[r²SCAN] Nb3B4 (space group #71): bulk elastic modulus = 284 GPa
[strained cells' levels (r2SCAN, without spin-orbit coupling)] Bi3ScS6 (space group #148): hole deformation potential = 0.9 eV
[r²SCAN] hafnium indium carbide MAX phase (space group #194): minimum over directions of the r2SCAN phonon-limited resistivity ρ at 300 K = 9.14 uOhm cm, r2SCAN electrical resistivity anisotropy ratio (max/min) = 4.99, phonon-limited resistivity at 77 K from the Ziman formula (r2SCAN) = 1.91 uOhm cm, r2SCAN relative temperature coefficient of the electron-phonon resistivity, d(ln ρ)/dT, at 300 K = 0.385 % per K, Drude momentum relaxation time at T = 300 K calculated with r²SCAN = 22.3 fs, r2SCAN plasma frequency = 4.19 eV
[r²SCAN] La2SnAs (space group #63): net magnetic moment μ = 0.00 μB/atom
[HSE] antifluorite lithium oxide: volume = 7.9 Å3/atom; vs experimental value: volume = 8.22 Å³/atom (diffraction)
[rev-vdW-DF2] Y3CBi (space group #65): volume = 23.9 Å3/atom
[r²SCAN] CaPtGe2 (space group #71): net magnetic moment μ = 0.00 μB/atom
[r2SCAN+rVV10] monoclinic indium germanate: formation enthalpy = -1.88 eV per atom
[r²SCAN] Hf2Pd3Cu (space group P4mm): net magnetic moment μ = 0.00 μB/atom
[ensemble Monte Carlo (on r2SCAN's valleys corrected by HSE06)] defect chalcopyrite zinc gallium telluride (space group #82): electron drift velocity v_d at E = 100 kV/cm = 0.49 10⁷ cm/s
[G₀W₀@r2SCAN] Nb3Mo (space group #225): G0W0 electron lifetime at 2 eV = 10.6 fs, inelastic mean free path of electrons at 2 eV from one-shot GW = 6.4 nm, inelastic mean free path of electrons at 5 eV from one-shot GW = 0.9 nm, inelastic lifetime τ of 2 eV holes in the G0W0 approximation = 4.1 fs, G0W0 hole inelastic mean free path at 2 eV = 1.4 nm
[Boltzmann equation in r2SCAN+rVV10] CdSiP2 (space group I-42d): ratio of κ_L in the most conductive direction to that in the least conductive at 300 K (Boltzmann transport, r²SCAN) = 1.10, smallest principal value of the lattice thermal conductivity tensor at 300 K from the Boltzmann transport equation with r²SCAN = 12.07 W m-1 K-1, mean relative phonon linewidth at 300 K (dispersion-corrected r2SCAN) = 0.8 %, directionally averaged lattice thermal conductivity κ_L at 300 K from the r2SCAN phonon BTE = 12.84 W m-1 K-1; vs experimental value: thermal conductivity = 13.6 W/(m K) (295 K)
[strained cells' stresses (r2SCAN)] SrP2 (space group #14): longitudinal elastic constant supplied to AMSET = 78 GPa
[HSE06, of the electrons alone, at long wavelengths] Cu2BeGeS4 (space group I-42m): linear birefringence = 0.119, refractive index n = 2.530
[r²SCAN] iron distannide (space group #140): volume = 19.2 Å3/atom; vs experimental value: volume = 18.97 Å³/atom (diffraction)
[r2SCAN+rVV10] Sr2PtN2 (space group #139): highest magnetic moment on any atom = 0.51 Bohr magnetons, volume magnetization μ_0M = 0.00 T, E(lowest non-FM order) − E(FM) = -85 meV per magnetic atom
[DD-r2SCANH with spin-orbit coupling] Ruddlesden–Popper Ba3Sn2O7: theoretical band-gap energy = 4.65 eV
[r²SCAN] CaZn2 (space group #194): E_p,mid/E_p,max of the three principal plasma energies = 1, α_sol (flat surface) = 30 %, visible light transmittance of a film 10 nm thick = 23.7 %, −ε_1/ε_2 at 555 nm = 0.62, reflectance (555 nm) = 67 %, ΔR between polarizations at 555 nm = 2 points
[perturbation theory (r2SCAN)] B1 barium telluride: ε_∞ used in AMSET = 5.4
[the Bethe-Salpeter equation (on r2SCAN's bands)] SiS2 (space group P21/c), gap: HSE06: BSE binding energy of the lowest singlet exciton = 0.683 eV, splitting between the lowest singlet and the first non-dark singlet = 69 meV
[r²SCAN] PrZnSn (space group #62): crystallographic density D_x = 7.33 g/cm^3, ΔE vs. competing phases = 100 meV per atom, electronic DOS g(E_F) = 0.50 per eV per atom
[r2SCAN, with independent particles] YAuIn (space group #189): film k at 193 nm = 1.77, n (film, λ = 193 nm) = 1.36, film thickness required to reach an optical density of 3 at 193 nm = 62 nm
[HSE] BaSn2S5 (space group #56): theoretical lowest direct bandgap = 2.58 eV
[optB86b-vdW] Y4P3 (space group #166): interlayer sliding barrier = 13.04 meV/Å^2, sliding barrier ΔE_slide (larger value if there are two inequivalent gaps) = 13.04 meV/Å^2
[r2SCAN, for the best-conducting or the mean polarisation] NbMn2 (space group P63/mmc) (remark: above a zero of ε1 at 0.25 eV that is too damped to count): ħω_p of the lowest plasmon (most conductive polarisation or polarisation average) = 8.99 eV
[r²SCAN] Cu2CdSiSe2S2(110) surface (space group #31): surface energy γ = 0.27 J/m^2
[r2SCAN+rVV10] SnGeO4 (space group #13): volume = 10.4 Å3/atom
[optB86b-vdW] La7Ir5 (space group C2/m): crystallographic density D_x = 9.75 g/cm^3, ΔE vs. competing phases = 36 meV per atom, electronic DOS g(E_F) = 0.62 per eV per atom
[r²SCAN] La2Co2AlC (space group #71): crystallographic density D_x = 6.27 g/cm^3, ΔE vs. competing phases = -2 meV per atom, cohesive energy (E_coh) = 5.06 eV per atom, electronic DOS g(E_F) = 0.56 per eV per atom
[r2SCAN, harmonic] IrGe (space group Pnma): RMS displacement of Ge along one axis at 298 K (r2SCAN) = 0.0758 Å
[r²SCAN] AgZnInTe3 (space group Cm): formation enthalpy = -0.42 eV per atom
[Boltzmann equation in r2SCAN] Mg2SnGeN4 (space group #7), temperature: 300: directionally averaged lattice thermal conductivity κ_L at 300 K from the r2SCAN phonon BTE = 44.56 W m-1 K-1, smallest principal value of the lattice thermal conductivity tensor at 300 K from the Boltzmann transport equation with r²SCAN = 42.61 W m-1 K-1, ratio of κ_L in the most conductive direction to that in the least conductive at 300 K (Boltzmann transport, r²SCAN) = 1.10, average phonon linewidth-to-frequency ratio at 300 K from the Boltzmann transport equation with r2SCAN = 0.41 %, off-diagonal share of the lattice thermal conductivity at 300 K from r2SCAN Boltzmann transport = 0.28 %